According to PET-OMat-S (machine-learned potential), BaFeSnTe4 (I-4) (remark: without LO-TO splitting) has a highest optical phonon frequency at Γ of 197 1/cm. At the PBE level, Ga<sub>3</sub>AsSb<sub>2</sub> (Imm2, No. 44) (uniaxial [100] strain of -2.4%, laterally clamped) (remark: without LO-TO splitting) shows a highest optical phonon frequency at Γ of 244 1/cm. At the PBE level, GaN (+2% biaxial strain in (0001), no Poisson relaxation) (remark: without LO-TO splitting) shows a highest optical phonon frequency at Γ of 632 1/cm. In experiments on unstrained GaN (P63mc), the highest zone-centre phonon is 692 cm⁻¹ (300 K, inelastic x-ray scattering). According to PBEsol, ordered CuI<sub>0.25</sub>Cl<sub>0.75</sub> (P-43m, No. 215) (-3% (111) biaxial strain) (remark: without LO-TO splitting) has a highest optical phonon frequency at Γ of 262 1/cm. At the PBEsol level, ordered Mg<sub>1.5</sub>Cd<sub>1.5</sub>As<sub>2</sub> (P-42m, No. 111) (remark: without LO-TO splitting) shows a highest optical phonon frequency at Γ of 307 1/cm. At the PBEsol level, Al<sub>2</sub>Ni (I4/mmm, No. 139) (shear strain of +6.75% between the [001] and [100] directions) (remark: without LO-TO splitting) shows a highest optical phonon frequency at Γ of 451 1/cm. At the r2SCAN level, Al<sub>2</sub>GaInN<sub>4</sub> (Pm, No. 6) (remark: without LO-TO splitting) shows a highest optical phonon frequency at Γ of 739 1/cm. At the PBE+D3(BJ) level, NaInBr4 (P3m1) (-0.5% uniaxial strain along [11-20]) (remark: without LO-TO splitting) shows a highest optical phonon frequency at Γ of 180 1/cm. According to MACE-MPA-0 (machine-learned potential), Al<sub>9</sub>HgMnMo (P-6m2, No. 187) (remark: without LO-TO splitting) has a highest optical phonon frequency at Γ of 306 1/cm. According to PBEsol, NiRuSi<sub>2</sub> (Pmc2<sub>1</sub>, No. 26) (remark: without LO-TO splitting) has a highest optical phonon frequency at Γ of 459 1/cm. According to PET-OMat-S (machine-learned potential), orthorhombic MgSiN<sub>2</sub> (Pna2<sub>1</sub>, No. 33) (+1.2% uniaxial strain parallel to [010]) (remark: without LO-TO splitting) has a highest optical phonon frequency at Γ of 930 1/cm. As measured, unstrained MgSiN2 (wurtzite-derived orthorhombic, Pna21) has a highest zone-centre phonon of 1026 cm⁻¹ (powder, Raman). According to MACE-MPA-0 (machine-learned potential), ZnCdMg<sub>2</sub>O<sub>4</sub> (Pm, No. 6) (remark: without LO-TO splitting) has a highest optical phonon frequency at Γ of 542 1/cm. According to MACE-MPA-0 (machine-learned potential), Zn2HgSeTe2 (I-4m2) (remark: without LO-TO splitting) has a highest optical phonon frequency at Γ of 180 1/cm. According to SevenNet-l3i5 (machine-learned potential), GeOSe (P2<sub>1</sub>3, No. 198) (remark: without LO-TO splitting) has a highest optical phonon frequency at Γ of 307 1/cm. According to SevenNet-l3i5 (machine-learned potential), AlAuO<sub>3</sub> (C2/c, No. 15) (remark: without LO-TO splitting) has a highest optical phonon frequency at Γ of 652 1/cm. According to SevenNet-0+D3(BJ) (machine-learned potential), Zn2NCl (P3m1) (+2% biaxial strain in the (0001) plane) (remark: without LO-TO splitting) has a highest optical phonon frequency at Γ of 546 1/cm. According to PBE, orthorhombic NiSi (Pnma, No. 62) (remark: without LO-TO splitting) has a highest optical phonon frequency at Γ of 397 1/cm. When NiSi (Pnma) is measured, the highest zone-centre phonon is 398 cm⁻¹ (film, Raman scattering at room temperature). According to PET-OMat-S (machine-learned potential), CuCoFe<sub>2</sub> (P2/m, No. 10) (remark: without LO-TO splitting) has a highest optical phonon frequency at Γ of 302 1/cm. According to PBEsol, ordered Ca<sub>0.5</sub>Sr<sub>0.5</sub>O<sub>2</sub> (I422, No. 97) (remark: without LO-TO splitting) has a highest optical phonon frequency at Γ of 875 1/cm. At the PBEsol level, TiSi (Cmmm, No. 65) (-1.5% (001) biaxial strain) (remark: without LO-TO splitting) shows a highest optical phonon frequency at Γ of 369 1/cm. At the SevenNet-0+D3(BJ) (machine-learned potential) level, Bi3As5O12 (P1) (remark: without LO-TO splitting) shows a highest optical phonon frequency at Γ of 752 1/cm. At the MACE-MPA-0 (machine-learned potential) level, ZnHgBa<sub>2</sub>O<sub>4</sub> (P4/mmm, No. 123) (+1% (001) biaxial strain) (remark: without LO-TO splitting) shows a highest optical phonon frequency at Γ of 599 1/cm. According to LDA, CdCl2 (R-3m) (+4.5% shear strain between [0001] and [1-100]) (remark: without LO-TO splitting) has a highest optical phonon frequency at Γ of 237 1/cm. According to PET-MAD-S 1.6 (machine-learned potential), K2AgSbS4 (Fddd) (remark: without LO-TO splitting) has a highest optical phonon frequency at Γ of 385 1/cm.